Computed values

At the DFT-PBEsol level, tetragonal NaLiSeO$_{4}$ (I$\bar{4}$) shows a V/N of 15.0 Å³/atom.
According to DFT-HSE06, rhombohedral BaPdInGa (R3m) has a V/N of 27.3 Å³/atom.
According to PET-OMAD-S (machine-learned potential), orthorhombic In$_{2}$Ga$_{2}$N$_{3}$As (Pmm2) (+3.6% biaxial strain in the (010) plane) has a V/N of 16.4 Å³/atom.
According to DFT-r2SCAN, cubic SnS$_{2}$ (Fd$\bar{3}$m) (-3.6% uniaxial strain along [001]) has a V/N of 23.4 Å³/atom.
At the DFT-HSE06 level, tetragonal FeCo$_{2}$AlC (P4/mmm) (+2% biaxial strain in the (100) plane) shows a V/N of 11.1 Å³/atom.
Experiment gives AgAlS2 (P3m1) a volume of 18.14 Å³/atom (diffraction). According to PET-OMat-S (machine-learned potential), trigonal AgAlS$_{2}$ (P3m1) has a V/N of 18.7 Å³/atom.
At the OFR2 level, trigonal ZrSn$_{2}$O$_{6}$ (P$\bar{3}$1m) shows a V/N of 12.2 Å³/atom.
According to optB88-vdW, chalcopyrite GaAlAs2 (I-42d) has a V/N of 23.8 Å³/atom.
According to DFT-r2SCAN, TaNbC2 (Pmmn) has a V/N of 11.2 Å³/atom.
At the rSCAN level, Sr2PtZn (P4/mmm) shows a V/N of 26.8 Å³/atom.
According to DFT-PBEsol, rhombohedral YSc$_{2}$In$_{2}$N$_{5}$ (R$\bar{3}$m) (-2.25% biaxial strain in the (0001) plane) has a V/N of 12.0 Å³/atom.
At the MACE-MPA-0 (machine-learned potential) level, K2RbTeH (P4/mmm, No. 123) shows a V/N of 32.1 Å³/atom.
According to HISS, tetragonal Zr$_{2}$TiSn (P4/mmm) has a V/N of 20.9 Å³/atom.
At the DFT-HSE06 level, rhombohedral SrB$_{2}$SiO$_{6}$ (R$\bar{3}$) shows a V/N of 10.2 Å³/atom.
At the DFT-PBEsol level, tetragonal YZn$_{5}$Sb (P4/mmm) shows a V/N of 19.5 Å³/atom.
At the DFT-HSE06 level, tetragonal MgY$_{2}$Zn (P4/mmm) shows a V/N of 25.5 Å³/atom.